{"formula": "ordered Mg0.25Zn0.75S", "sg": "Cm", "xc": "PBE", "volume [Å³ per atom]": 20.9}
{"formula": "Ba2HfRuO6", "sg": "P4/mmm", "case": "+1.6% biaxial strain in the (001) plane, other dimensions held", "xc": "PBEsol", "remark": "not the ground state", "net magnetic moment [μB per atom]": 0.16}
{"formula": "GaAl2PAs2", "sg": "P3m1", "case": "+1% uniaxial strain along [0001], other dimensions held", "xc": "PBEsol", "remark": "without LO-TO splitting", "highest zone-center phonon frequency [cm⁻¹]": 413}
{"formula": "zinc-blende gallium phosphide", "xc": "GFN1-xTB (tight binding)", "volume [Å³ per atom]": 22.5, "measured": "volume = 20.24 Å³/atom (diffraction)"}
{"formula": "LiPd2Sn", "sg": "Fm-3m", "xc": "BLYP", "formation energy [eV per atom]": -0.60}
{"formula": "CsNiGeO4", "sg": "P63", "xc": "PBE+U", "largest spin moment on one atom [μB]": 2.110}
{"formula": "GeSi2O6", "sg": "C222", "case": "+1% uniaxial strain along [100], other dimensions held", "xc": "HSE06@PBE", "remark": "doubtful: the step to a band edge, which was taken from another method's bands, may not hold here", "calculated band gap [eV]": 6.63}
{"formula": "Hf2MoMnAl2", "sg": "Amm2", "xc": "PBE", "volume [Å³ per atom]": 16.8}